Calculated properties

vdW-DF-cx predicts that Pd3WS3Se2 [Cm, No. 8] (remark: doubtful: it includes the strain energy of another functional's geometry) has an E_form of -0.1 eV per atom.

DFT (PBEsol) gives Ti8Mo2NiPt [I4/mmm, No. 139] (-1.5% biaxial strain parallel to (100)) a density of states within about 0.4 eV of the Fermi energy of 1.263 states/eV per atom, a strain energy of 4.582 meV atom⁻¹ and an avg. in-plane stress (+ = tension) of -3.208 GPa.

HSE06 hybrid DFT predicts that NiBiTe [P3m1, No. 156] has a density of states within about 0.4 eV of the Fermi energy of 0.338 states/eV per atom.

r2SCANh predicts that SnSi3 [Cm] (+1.5% biaxial strain in the (001) plane) has a calculated E_g (direct) of 1.217 eV.

r2SCAN meta-GGA predicts that Zr3PdZn2 [P4/mmm] has a bulk modulus B of 123 GPa.

DFT (PBEsol) gives Na2SrSnCl6 [R3, No. 146] (remark: without LO-TO splitting) a highest optical phonon frequency at Γ of 222 cm-1.

Experimentally, unstrained BiNbO4 (P-1) has a volume of 13.55 Å³/atom (diffraction). PET-OMAD-S (machine-learned potential) gives BiNbO4 [Cmc2_1, No. 36] (+1% biaxial strain parallel to (001)) a volume per atom of 14 Å³ per atom.

r2SCAN+D3(BJ) gives NaCdPO4 [I-4, No. 82] (-3% biaxial strain parallel to (100)) a ⟨ε_∞⟩ of 2.485 and a directionally averaged long-wavelength refractive index of 1.576.

rev-vdW-DF2 predicts that Hg3ZnTe4 [Amm2] has a volume per atom of 34 Å³ per atom.

DFT (PBEsol) gives MgCuZn [I4mm, No. 107] a stiffness matrix element C13 of 67.20 GPa, a stiffness matrix element C33 of 90.28 GPa, a stiffness matrix element C44 of 74.20 GPa, an orientationally averaged unscreened plasma frequency of 7.937 eV, a free-carrier plasma energy in the ab plane of 8.088 eV and a c-axis unscreened plasma energy of 7.628 eV.

HSE06 hybrid DFT gives AlB2-type HfB2 [P6/mmm, No. 191] (remark: without LO-TO splitting) a highest optical phonon frequency at Γ of 830 cm-1.

PET-OMAD-S (machine-learned potential) predicts that Al3N2P [I-4m2, No. 119] has a bulk modulus B of 143 GPa.

vdW-DF-cx gives NbNiGe [I4/mmm, No. 139] (remark: doubtful: it includes the strain energy of another functional's geometry) a structural energy difference relative to the P4/nmm form of -0.12 meV atom⁻¹.

r2SCAN meta-GGA predicts that ordered Ba0.5Ca0.5S [R-3m, No. 166] has a ⟨ε_∞⟩ of 4.572, a directionally averaged long-wavelength refractive index of 2.138 and a birefringence Δn (n_e − n_o) of 0.017.

HSE06 hybrid DFT gives LaSb2O4I [P4/mmm] a calculated electronic band gap of 1.3 eV.

DFT (PBEsol) predicts that Y6C3Se2S [C2/m, No. 12] (+1.5% biaxial strain parallel to (001)) (remark: without LO-TO splitting) has a highest optical phonon frequency at Γ of 439 cm-1.

r2SCAN meta-GGA gives CaMg2H6 [P4/mmm, No. 123] a volume per atom of 12 Å³ per atom.

r2SCAN meta-GGA predicts that MgZnGeSiP4 [I-4, No. 82] has a mass per unit volume of 3.191 g/cm^3, an avg. NN distance r_NN of 2.317 Å, a unit-cell edge length a of 5.545 Å, a cell parameter along the c axis of 10.64 Å, a mean interatomic distance between zinc and its 4 nearest neighbouring atoms of 2.401 Å and a mean interatomic distance between magnesium and its 4 nearest neighbouring atoms of 2.496 Å.

PET-MAD-S 1.6+D3(BJ) (machine-learned potential) predicts that BSi2P [I-42d, No. 122] has an E_form of -0.2 eV per atom.

DFT (PBEsol) gives Sn3Si5GeC3 [Cm] a volume per atom of 18 Å³ per atom.

HSE06 hybrid DFT gives CdBePH [P3m1] a volume per atom of 14 Å³ per atom.

HSE06 hybrid DFT predicts that Ag2FeBr4 [Cmmm, No. 65] has a volume per atom of 27 Å³ per atom.

rVV10 gives GeSnS3Te [P3m1] a stiffness matrix element C33 of 38.59 GPa, a stiffness matrix element C44 of 7.76 GPa and a Poisson's ratio (Voigt–Reuss–Hill average) of 0.359.

DFT (PBEsol) predicts that MgCdZnS3 [R3m, No. 160] has an E_form of -0.9 eV per atom.

r2SCAN+D3(BJ) gives ordered SnS1.5Se0.5 [P-1, No. 2] (+0.8% biaxial strain parallel to (100)) (remark: without LO-TO splitting) a highest optical phonon frequency at Γ of 325 cm-1.

WC gives Nb4InSiC2 [P-6m2, No. 187] a density of states within about 0.2 eV of the Fermi energy of 0.452 states/eV per atom.

PET-OMat-S (machine-learned potential) predicts that TiVGe [I4/mmm] has a min. optical phonon freq. at Γ (imag. as negative) of 121.3 cm-1.

r2SCAN meta-GGA gives Y2ZnAl [Fm-3m, No. 225] an electrical resistivity at 300 K of 30 μΩ·cm.

r2SCAN meta-GGA predicts that VPtGa [P6_3/mmc, No. 194] (remark: not the ground state; doubtful; without LO-TO splitting) has a highest optical phonon frequency at Γ of 242 cm-1.

r2SCAN+SOC gives Al3BN3Sb [P3m1] a volume per atom of 13 Å³ per atom.

DD-RSH-CAM gives IO2F [Cc, No. 9] a calculated E_g (direct) of 4.747 eV.

TASK gives Ca3Se2Te [P-3m1] a calculated electronic band gap of 2.8 eV.